[DFT-HSE06] Cu2HgSiSSe3 (No. 8): computed smallest direct gap = 1.096 eV, median energy of the optical transitions = 4.902 eV
[RS-DDH] BaPb2Te2Se (No. 71): computed smallest direct gap = 1.745 eV
[DFT (LDA)] Kr (No. 194), at 1.5 GPa: computed smallest direct gap = 6.989 eV [expt.: Kr (solid, Fm-3m) at ambient pressure: band gap 11.61 eV]
[LDA+U] C5FeO5 (C2/c), at 2 GPa: computed smallest direct gap = 3.531 eV
[GW (G0W0@r2SCAN)] C10H10I2CdN6O2 (No. 2): computed smallest direct gap = 4.271 eV
[M05-2X] C14H24Pb2 (No. 12): computed smallest direct gap = 8.167 eV
[HISS] scheelite-type PbWO4 (No. 88): computed smallest direct gap = 4.917 eV [expt.: optical gap 4.2 eV (room-temperature reflectance maximum)]
[DFT-HSE06] strontium nickel bromide SrNiBr6 (No. 148): computed smallest direct gap = 1.412 eV, shear modulus (Hill average) = 7.75 GPa, Young's modulus (Hill average) = 20.71 GPa, elastic constant C11 = 30.31 GPa, elastic constant C12 = 12.35 GPa, elastic constant C13 = 16.89 GPa
[SCAN0] hexagonal CsNiF3 (No. 194), spins alternating (0001) planes: computed smallest direct gap = 8.339 eV, largest spin moment on one atom = 1.809 μB [expt.: CsNiF3 (P63/mmc): ordered moment 2.26 μB (for Ni, neutron diffraction)]
[DD-r2SCANH] AlSCl (No. 160), -0.8% uniaxial strain along [11-20]: computed smallest direct gap = 6.487 eV, median energy of the optical transitions = 10.68 eV
[DFT-HSE06] Al2SSe2 (No. 71): computed smallest direct gap = 1.821 eV
[MS1] silver copper aluminum sulfide AgCuAl2S4 (No. 121), +1.5% biaxial strain in the (001) plane: computed smallest direct gap = 1.773 eV